Simulation summary

1. W$_{2}$CuSn (#164): DFT-r2SCAN volume 17.8 Å³/atom
2. VNi3P3 (C2/c): r2SCAN+rVV10 volume 12.0 Å³/atom
3. ZrW (R-3m): DFT-r2SCAN volume 19.9 Å³/atom
4. W3Pb (P4/nmm): DFT-r2SCAN volume 19.4 Å³/atom
5. Ni$_{3}$NbO$_{6}$ (#33): r2SCAN+U volume 10.6 Å³/atom
6. KFeSiO4 (P63): r2SCAN+U volume 15.4 Å³/atom
7. VPd$_{5}$ (#65): DFT-r2SCAN volume 14.7 Å³/atom
8. MgO (#194): r2SCAN+rVV10 volume 9.3 Å³/atom [observed: MgO (Fm-3m): volume = 9.34 Å³/atom (300 K, diffraction)]
9. NiAs-type CoS (#194): r2SCAN+rVV10 volume 12.9 Å³/atom [observed: volume = 12.66 Å³/atom (diffraction)]
10. MoBe$_{2}$C$_{2}$ (#194): r2SCANh volume 8.0 Å³/atom
11. MnMoO4 (I41md): r2SCAN+U volume 10.8 Å³/atom [observed: MnMoO4 (C2/m): volume = 14.23 Å³/atom (diffraction)]
12. InSbO$_{3}$ (#215): r2SCAN+rVV10 volume 14.5 Å³/atom
13. GdCu$_{3}$O$_{3}$ (#17): DFT-r2SCAN volume 13.9 Å³/atom
14. MnFeB (#46): DFT-r2SCAN volume 9.4 Å³/atom
15. Zn$_{3}$WO$_{6}$ (#146): DFT-r2SCAN volume 10.7 Å³/atom
16. RbCr$_{4}$O$_{8}$ (#87): r2SCAN+U volume 11.0 Å³/atom [observed: RbCr4O8 (C2/m): volume = 11.02 Å³/atom (diffraction)]